DFT results

r²SCAN run on NaCl-type CsI finished: calculated E_g^dir = 4.601 eV; vs expt.: CsI (B2 (CsCl-type), Pm-3m): band gap = 6.3 eV
HSE06@PBE run on orthorhombic GeHfO4(100) surface (Cmmm, orthorhombic), 6.6 Å film finished: calculated E_g^dir = 3.177 eV
r2SCAN+rVV10 run on rhombohedral GeSb2Se2Te2 (R3m, rhombohedral) (remark: doubtful: the gap is so narrow that the bands may be crossed or inverted) finished: calculated E_g^dir = 0.100 eV
r²SCAN run on hexagonal AlInO3 (P6_3/mmc, hexagonal) finished: calculated E_g^dir = 3.339 eV
HSEsol run on YScN2 (C2/m), (010) surface, 8.3 Å film finished: calculated E_g^dir = 1.157 eV
HSE06@PBE run on monoclinic S2Se4Sn3 (C2/m, monoclinic), 2D slab, 1 layer finished: calculated E_g^dir = 1.615 eV
HSE run on Hg2ZnS2Se (P3m1), (11-20) surface, 4.2 Å film finished: calculated E_g^dir = 2.446 eV
HSE run on wurtzite InN (P63mc) finished: calculated E_g^dir = 0.849 eV; vs expt.: band gap = 0.7 eV (photoluminescence)
GGA-PBEsol run on orthorhombic LaOS(110) surface (Cmce, orthorhombic), 5.4 Å film finished: calculated E_g^dir = 2.104 eV
HSEsol run on rhombohedral Mg3O4Zn (R-3m, rhombohedral) finished: calculated E_g^dir = 5.097 eV
GGA-PBEsol run on tetragonal Al2BaTe4(100) surface (I422, tetragonal), 8.5 Å film finished: calculated E_g^dir = 2.048 eV
HSE06@PBE run on Ga4AlPAs4 (Imm2), (100) surface, 6.0 Å film finished: calculated E_g^dir = 1.179 eV
r²SCAN run on PbZnO2 (P4mm), sheet, 2 layers finished: calculated E_g^dir = 2.439 eV
GGA-PBEsol run on α-O5V2(010) surface (Pmmn, orthorhombic), 11.5 Å film finished: calculated E_g^dir = 1.681 eV; vs expt.: bulk O5V2 (Pmmn): smallest direct gap = 2.3 eV (powder, diffuse reflectance)
HSE06@PBE run on rock-salt SrS (Fm-3m), (110) surface, 4.2 Å film finished: calculated E_g^dir = 3.550 eV; vs expt.: bulk SrS (NaCl structure, Fm-3m): smallest direct gap = 4.83 eV (2 K, at X)
HSE06@PBE run on α-GeTe(11-20) surface (R3m, rhombohedral), 12.5 Å film finished: calculated E_g^dir = 1.036 eV
HSE06@PBE run on lonsdaleite (C) (P6_3/mmc, hexagonal), (0001) surface plane, 8.3 Å film, hydrogen-capped finished: calculated E_g^dir = 3.231 eV; vs expt.: bulk C (Fd-3m): smallest direct gap = 7.3 eV (ultraviolet reflectance with Kramers-Kronig analysis)
HSE06@PBE run on GaS (P-6m2), sheet, 4 layers finished: calculated E_g^dir = 2.613 eV; vs expt.: bulk GaS (P63/mmc): smallest direct gap = 2.92 eV (modulated reflectance at room temperature)
LDA run on monoclinic Cl3Y (C2/m, monoclinic), 2D slab, 2 layers finished: calculated E_g^dir = 4.619 eV
HSE06@PBE run on AlGa2N3 (Imm2), (100) surface, 9.5 Å film finished: calculated E_g^dir = 3.325 eV; vs expt.: AlGa2N3 (alloy, P63mc): band gap = 4.09 eV (film, photoluminescence peak)
HSE06@PBE run on m-HfO2(010) surface, 7.8 Å film finished: calculated E_g^dir = 3.401 eV; vs expt.: bulk HfO2 (monoclinic, P21/c): smallest direct gap = 5.61 eV (powder, 300 K, diffuse reflectance)
HSE06@PBE run on orthorhombic MgTe3Zn2 (Imm2, orthorhombic) finished: calculated E_g^dir = 2.367 eV
HSEsol run on rhombohedral MgS3Zn2 (R3m, rhombohedral) finished: calculated E_g^dir = 3.519 eV
HSE run on trigonal S2SeZn3 (P3m1, trigonal) finished: calculated E_g^dir = 2.807 eV